{"formula": "rutile germania", "sg": "P4_2/mnm", "case": "-2% biaxial strain parallel to (001)", "measured": "unstrained GeO2 (P42/mnm): electronic permittivity 4.4 (along c); unstrained GeO2 (crystalline, 6-coordinated Ge, P42/mnm): refractive index 2.016 (at 589 nm, mean over crystal directions if anisotropic)", "xc": "DFT (PBE)", "lowest optical phonon at the zone centre (negative if imaginary) [cm⁻¹]": 147.6, "mean electronic relative permittivity": 4.476, "long-wavelength refractive index (mean over directions)": 2.116}
{"formula": "rutile titanium dioxide", "sg": "P4_2/mnm", "case": "-3% biaxial strain parallel to (100)", "xc": "GFN1-xTB (tight binding)", "lowest optical phonon at the zone centre (negative if imaginary) [cm⁻¹]": -99.15}
{"formula": "In3PAsSb", "sg": "P3m1", "xc": "MACE-MPA-0 (machine-learned potential)", "lowest optical phonon at the zone centre (negative if imaginary) [cm⁻¹]": 33.20}
{"formula": "hexagonal KSrCO3F", "sg": "P-6m2", "measured": "size of the birefringence 0.1117 (at 532 nm, refractive indices measured at five wavelengths)", "xc": "DFT (PBE)", "lowest optical phonon at the zone centre (negative if imaginary) [cm⁻¹]": 66.09, "mean electronic relative permittivity": 2.306, "long-wavelength refractive index (mean over directions)": 1.519, "birefringence (extraordinary less ordinary index)": -0.120}
{"formula": "rhombohedral TiAlN2", "sg": "R3m", "xc": "DFT (PBE)", "lowest optical phonon at the zone centre (negative if imaginary) [cm⁻¹]": 189.4}
{"formula": "rhombohedral BiIn3O6", "sg": "R3", "xc": "MACE-MPA-0 (machine-learned potential)", "lowest optical phonon at the zone centre (negative if imaginary) [cm⁻¹]": 99.06}
{"formula": "trigonal SnSSe", "sg": "P-3m1", "case": "(0001) plane strained biaxially by +1.5%, remaining dimensions unchanged", "xc": "PET-MAD-S 1.6+D3(BJ) (machine-learned potential)", "lowest optical phonon at the zone centre (negative if imaginary) [cm⁻¹]": 25.59}
{"formula": "1T-niobium diselenide", "case": "-1% biaxial strain parallel to (0001)", "xc": "rev-vdW-DF2", "lowest optical phonon at the zone centre (negative if imaginary) [cm⁻¹]": 144.9}
{"formula": "rhombohedral Sc6GaN7", "sg": "R-3m", "xc": "PET-OMAD-S+D3(BJ) (machine-learned potential)", "lowest optical phonon at the zone centre (negative if imaginary) [cm⁻¹]": 89.70}
{"formula": "monoclinic ordered SbP0.5As1.5Ga", "sg": "Cm", "xc": "SevenNet-0 (machine-learned potential)", "lowest optical phonon at the zone centre (negative if imaginary) [cm⁻¹]": 29.17}
{"formula": "CdZn", "sg": "P-6m2", "xc": "DFT (PBEsol)", "lowest optical phonon at the zone centre (negative if imaginary) [cm⁻¹]": 61.84}
{"formula": "rhombohedral ordered AlAs0.2Sb0.8", "sg": "R3m", "xc": "PET-OMAD-S (machine-learned potential)", "lowest optical phonon at the zone centre (negative if imaginary) [cm⁻¹]": 38.54}